DFT results

1. 2H-MoSe2 (P63/mmc): r²SCAN+rVV10 shear modulus G 27.2 GPa, Young's modulus (Y) 68.6 GPa, negative ratio of transverse to axial strain 0.26, ρ 6.72 g cm⁻³, hydrostatic bulk modulus 33.4 GPa, universal anisotropy index (5G_V/GR + KV/KR − 6) 7.9 [experiment: density 6.9 g/cm³, bulk modulus 45.7 GPa (2H, high-pressure X-ray diffraction)]
2. Au2InSb (P-6m2): DFT-r2SCAN shear modulus G 23.8 GPa, Young's modulus (Y) 65.5 GPa, negative ratio of transverse to axial strain 0.38, ρ 11.4 g cm⁻³, hydrostatic bulk modulus 89.6 GPa, universal anisotropy index (5G_V/GR + KV/KR − 6) 1.0
3. Mg3Cu8In (P3m1): DFT-r2SCAN shear modulus G 38.4 GPa, Young's modulus (Y) 103 GPa, negative ratio of transverse to axial strain 0.34, ρ 6.83 g cm⁻³, hydrostatic bulk modulus 109 GPa, universal anisotropy index (5G_V/GR + KV/KR − 6) 0.20
4. diniobium carbide (Pnma): DFT-r2SCAN shear modulus G 127 GPa, Young's modulus (Y) 323 GPa, negative ratio of transverse to axial strain 0.27, ρ 7.78 g cm⁻³, hydrostatic bulk modulus 238 GPa, universal anisotropy index (5G_V/GR + KV/KR − 6) 0.29 [experiment: Nb2C (phase not stated): density 7.85 g/cm³ (X-ray)]
5. Pd3Au2Zn2 (C2/m): DFT-r2SCAN shear modulus G 36.3 GPa, Young's modulus (Y) 101 GPa, negative ratio of transverse to axial strain 0.39, ρ 13.1 g cm⁻³, hydrostatic bulk modulus 146 GPa, universal anisotropy index (5G_V/GR + KV/KR − 6) 1.8
6. Zr5Ta (Cm): DFT-r2SCAN shear modulus G 33.5 GPa, Young's modulus (Y) 90.4 GPa, negative ratio of transverse to axial strain 0.35, ρ 7.90 g cm⁻³, hydrostatic bulk modulus 101 GPa, universal anisotropy index (5G_V/GR + KV/KR − 6) 0.73
7. Sr2PbGe2 (Cmmm): DFT-r2SCAN shear modulus G 24.7 GPa, Young's modulus (Y) 61.8 GPa, negative ratio of transverse to axial strain 0.25, ρ 6.03 g cm⁻³, hydrostatic bulk modulus 41.3 GPa, universal anisotropy index (5G_V/GR + KV/KR − 6) 0.57
8. YMgSn2 (I-42m): DFT-r2SCAN shear modulus G 41.9 GPa, Young's modulus (Y) 103 GPa, negative ratio of transverse to axial strain 0.23, ρ 5.82 g cm⁻³, hydrostatic bulk modulus 63.0 GPa, universal anisotropy index (5G_V/GR + KV/KR − 6) 0.16
9. ZrSnBi (P4/nmm): r²SCAN+rVV10 shear modulus G 57.3 GPa, Young's modulus (Y) 142 GPa, negative ratio of transverse to axial strain 0.24, ρ 9.37 g cm⁻³, hydrostatic bulk modulus 89.7 GPa, universal anisotropy index (5G_V/GR + KV/KR − 6) 0.37
10. Cs3In3(PO4)4 (C2/c): DFT-r2SCAN shear modulus G 28.3 GPa, Young's modulus (Y) 73.2 GPa, negative ratio of transverse to axial strain 0.29, ρ 4.48 g cm⁻³, hydrostatic bulk modulus 58.1 GPa, universal anisotropy index (5G_V/GR + KV/KR − 6) 0.42
11. Hg3Te2Cl2 (I2_13): r²SCAN+rVV10 shear modulus G 8.8 GPa, Young's modulus (Y) 23.7 GPa, negative ratio of transverse to axial strain 0.34, ρ 7.63 g cm⁻³, hydrostatic bulk modulus 24.9 GPa, universal anisotropy index (5G_V/GR + KV/KR − 6) 0.03 [experiment: density 7.12 g/cm³ (powder)]
12. Sc4PtGa12 (Im-3m): DFT-r2SCAN shear modulus G 55.7 GPa, Young's modulus (Y) 140 GPa, negative ratio of transverse to axial strain 0.26, ρ 6.95 g cm⁻³, hydrostatic bulk modulus 97.3 GPa, universal anisotropy index (5G_V/GR + KV/KR − 6) 0.01
13. strontium selenogallate (I422): r²SCAN+rVV10 shear modulus G 23.0 GPa, Young's modulus (Y) 56.9 GPa, negative ratio of transverse to axial strain 0.24, ρ 4.88 g cm⁻³, hydrostatic bulk modulus 35.4 GPa, universal anisotropy index (5G_V/GR + KV/KR − 6) 0.46
14. ZrRh4Zn2In (P4/mmm): DFT-r2SCAN shear modulus G 75.8 GPa, Young's modulus (Y) 200 GPa, negative ratio of transverse to axial strain 0.32, ρ 10.3 g cm⁻³, hydrostatic bulk modulus 186 GPa, universal anisotropy index (5G_V/GR + KV/KR − 6) 0.26
15. B1 thorium monoselenide: r²SCAN+rVV10 shear modulus G 31.0 GPa, Young's modulus (Y) 85.1 GPa, negative ratio of transverse to axial strain 0.37, ρ 9.95 g cm⁻³, hydrostatic bulk modulus 111 GPa, universal anisotropy index (5G_V/GR + KV/KR − 6) 26 [experiment: density 10.2 g/cm³ (NaCl type, X-ray density, X-ray diffraction), bulk modulus 125 GPa]
16. TiIr8 (I4/mmm): DFT-r2SCAN shear modulus G 202 GPa, Young's modulus (Y) 507 GPa, negative ratio of transverse to axial strain 0.26, ρ 20.5 g cm⁻³, hydrostatic bulk modulus 349 GPa, universal anisotropy index (5G_V/GR + KV/KR − 6) 0.34